Q: What does G0W0 and the Bethe-Salpeter equation, for the lowest exciton, which may be dark or indirect give for BaPd(IO3)4 (space group P1) (at the r2SCAN geometry)?
A: The theoretical optical gap is 1.84 eV.
In the lab, it shows a band gap of 1.97 eV (UV-vis diffuse reflectance).

Task: estimate the CAM-B3LYP result for TlPbI3 (space group Cmcm) (after r2SCAN+rVV10 structural relaxation).
Answer: theoretical smallest direct gap 5.30 eV
When it is measured, the band gap is 2.25 eV (single crystal).

Q: What does PBE0 give for K2ZnSn2Se6 (space group P4/ncc) (after r2SCAN+rVV10 structural relaxation)?
A: The theoretical electronic band gap is 3.17 eV.
Measurements on K2ZnSn2Se6 (tetragonal) find a band gap of 1.71 eV.

Q: What does rVV10 give for Ba2Cu3O4Cl2 (space group I4/mmm)?
A: The spin moment of copper is 0.45 Bohr magnetons.
In the lab, it shows an ordered moment of 0.58 μB (for Cu, 5 K, neutron powder diffraction).

Task: estimate the revTPSS result for tetragonal KO2 (space group I4/mmm).
Answer: spin moment of oxygen 0.30 Bohr magnetons

Task: estimate the r²SCANh result for zircon-type NdVO4.
Answer: unit-cell parameter a 7.344 Å and unit-cell parameter c 6.425 Å
In the lab, it shows a = 7.331, c = 6.436 Å (zircon, powder XRD Rietveld).

Q: What does MS2 give for lacunar spinel AlV4S8 (space group F-43m)?
A: The E_form is -1.16 eV per atom.

Q: What does MS2 give for rock-salt CsF (space group Fm-3m)?
A: The theoretical electronic band gap is 5.92 eV.
When it is measured, the band gap is 10.0 eV.

Q: What does vdW-DF-cx give for Zr5Ge3 (space group P6_3/mcm)?
A: The E_form is -0.87 eV per atom.

Task: estimate the r²SCAN-L result for Ruddlesden-Popper Ba3Zr2S7 (space group P4_2/mnm).
Answer: E_form -2.13 eV per atom

Q: What does HSE06+D3 give for LuCd4O(BO3)3 (space group Cm)?
A: The E_form is -2.13 eV per atom.

Q: What does r²SCAN+U, under hydrostatic pressure give for hausmannite (Mn3O4)?
A: The bulk modulus B_0 is 140 GPa.
Experimentally, it has a bulk modulus of 137.4 GPa.

Q: What does LDA give for zinc-blende ZnSe (space group F-43m)?
A: The E_form is -0.67 eV per atom.
Experimentally, ZnSe (F-43m) has a formation enthalpy of -163 kJ/mol (298 K).

Q: What does r2SCAN give for Ru2VSi (space group Fm-3m)?
A: The average volume per atom is 12.8 Å^3/atom.

Task: estimate the PBE0 result for Na2O2 (space group P-62m).
Answer: theoretical smallest direct gap 5.21 eV

Q: What does PBEsol give for wurtzite CdSe (space group P63mc) (on the r2SCAN+rVV10 structure) (remark: on the structure from r²SCAN+rVV10)?
A: The high-frequency dielectric constant is 7.94.
In the lab, CdSe (P63mc) shows an electronic permittivity of 6.1 (wurtzite, directional average).

Task: estimate the HSEsol result for fcc Ca (space group Fm-3m).
Answer: unit-cell parameter a 5.542 Å
When it is measured, a = 5.57 Å.

Task: estimate the vdW-DF-cx result for 2H-SnS2 (space group P-3m1).
Answer: elastic stiffness c33 25.8 GPa, elastic stiffness c44 10.0 GPa and elastic stiffness c66 46.4 GPa
In experiments on SnS2 (P-3m1), the C33 is 39 GPa (2H (also labelled 1T), trigonal berndtite, single crystal, 295 K, rho*v_L^2 from time-domain Brillouin scattering velocity).

Task: estimate the r2SCAN result for ZrSeS (space group P3m1).
Answer: average volume per atom 25.4 Å^3/atom

Q: What does HSE06 give for Pd2ZrSn (space group Fm-3m)?
A: The unit-cell parameter a is 6.582 Å.
Experiment gives it a = 6.561 Å (cubic MnCu2Al-type full Heusler, 300 K, powder XRD).

Task: estimate the revPBE result for demicheleite-(Br) (BiSBr) (remark: it relaxed far from the starting structure).
Answer: average volume per atom 41.1 Å^3/atom
Measurements on it find a volume of 26.00 Å³/atom (diffraction).

Q: What does B3LYP give for RbAuCl4 (space group C2/c) (on the r2SCAN+rVV10 structure)?
A: The theoretical smallest direct gap is 3.51 eV.

Q: What does rVV10 give for AlB2-type CrB2 (space group P6/mmm)?
A: The E_form is -0.29 eV per atom.
As measured, it has a formation enthalpy of -130 kJ/mol (298 K).

Q: What does PBE give for BaTi4O9 (space group Pmmn)?
A: The high-frequency dielectric constant is 5.67.